cubic IrAs₂ in Pa-3, #205 by PBE => volume per atom 18.1 Å³/atom; vs measured: IrAs2 (P21/c): volume 17.34 Å³/atom (diffraction)
hexagonal CeSi₂ in P6/mmm, #191 by r²SCAN => shear modulus 52 GPa, Young's modulus 132 GPa
cubic MnAgF₃ in Pm-3m, #221 by r²SCAN+U => density ρ 5.21 g/cm3
Ba2CuReO6 in C2/c, no spin by r²SCAN => volume per atom 13.7 Å³/atom
trigonal Ag₄Mn in P-3m1, #164 by r²SCAN => formation energy from the elements 0.04 eV/atom
hexagonal Na₂BC₃N₃ in P-62m, #189 by r²SCAN => volume per atom 14.0 Å³/atom
EuNiGaAl3 in Cmcm by r²SCAN => site magnetic moment (max.) 6.70 μ_B, net magnetization 0.00 T, spin polarization ratio at the Fermi energy (absolute value) 0.0 %, energy advantage of parallel spin alignment over the best alternative arrangement -21 meV per magnetic atom
rhombohedral K₂GeTeO₆ in R3, #146 by r²SCANh => volume per atom 14.1 Å³/atom
trigonal Re₂PbO₈ in P-3m1, #164 by r²SCANh => net spin moment 0.00 μB per atom
rhombohedral NaKBr₂ in R-3m, #166 by r²SCAN => r2SCAN high-frequency relative permittivity 2.62
Mn5Fe2S8 in P-42m by r²SCAN, by a search for non-collinear orders => total magnetization from a noncollinear calculation 13.05 μB per formula unit
hexagonal SrLiSb in P6₃/mmc, #194 by an optimally tuned hybrid (PBE-based) => tuned fraction of short-range exact exchange 32.3 %, spread of the WF selected for tuning 4.19 Å²
triclinic NaSi₂O₅H in P1, #1 by HSE06 => theoretical band gap E_g 6.62 eV
Cs2HgCdF6 in Fm-3m, start: r²SCAN by GW (G0W0 from r²SCAN) => theoretical band gap E_g 4.87 eV
cubic Mg₃Y in Pm-3m, #221 by PBE => E_coh 2.24 eV/atom
Cs2Pb2O3 in I213 by PBE => net spin moment 0.00 μB per atom
rhombohedral La₃Li₃P₄ in R-3m, #166 by r²SCAN+rVV10 => density ρ 4.29 g/cm3, energy relative to competing phases 0 meV/atom, E_coh 4.59 eV/atom
orthorhombic Mn₃Sr₂AsP₃ in Imm2, #44 by r²SCAN => theoretical band gap E_g 0.10 eV
orthorhombic VI₃ in Fddd, #70 by r²SCAN+rVV10 => formation energy from the elements -0.70 eV/atom; vs measured: VI3 (phase not stated): formation enthalpy -280.3 kJ/mol (298 K)
rhombohedral Sr₂N in R-3m, #166 by rev-vdW-DF2 => net spin moment 0.00 μB per atom
rhombohedral Zr₂NCl₂ in R-3m, #166 by r²SCAN+rVV10 => formation energy from the elements -2.04 eV/atom
tetragonal TaCs₂Br₆ in I4/mmm, #139 by r²SCAN+rVV10 => density ρ 5.02 g/cm3, energy relative to competing phases -32 meV/atom, E_coh 3.66 eV/atom
KNa2Tl in Fm-3m by r²SCAN => formation energy from the elements -0.04 eV/atom
orthorhombic NiSrF₄ in Cmc2₁, #36 by r²SCAN => formation energy from the elements -3.24 eV/atom
cubic RhNbGe in F-43m, #216 by r²SCAN => net spin moment 0.00 μB per atom
β-SeO₂ by r²SCAN+rVV10 => shear modulus 18 GPa, Young's modulus 45 GPa
rhombohedral Ba₂NF in R-3m, #166 by HSE06 => volume per atom 23.0 Å³/atom
cubic AuLu₃C in Pm-3m, #221 by r²SCAN => site magnetic moment (max.) 0.14 μ_B, net magnetization 0.13 T, spin polarization ratio at the Fermi energy (absolute value) 29 %, energy advantage of parallel spin alignment over the best alternative arrangement 50.2 meV per magnetic atom
cubic AlScHg₂F₆ in Fm-3m, #225 by DD-r²SCANH with spin-orbit coupling => offset of the lowest direct gap above the band gap computed with DD-r²SCANH 0.10 eV
trigonal Fe₃LiO₆ in P-31m, #162 by r²SCAN+U => theoretical band gap E_g 1.08 eV
orthorhombic MoVS₂Br₂ in Imm2, #44 by r²SCAN+D4 => net spin moment 0.17 μB per atom
AgUF6 in P42/mcm by r²SCAN+U => site magnetic moment (max.) 0.89 μ_B, net magnetization 0.00 T, energy advantage of parallel spin alignment over the best alternative arrangement -2.3 meV per magnetic atom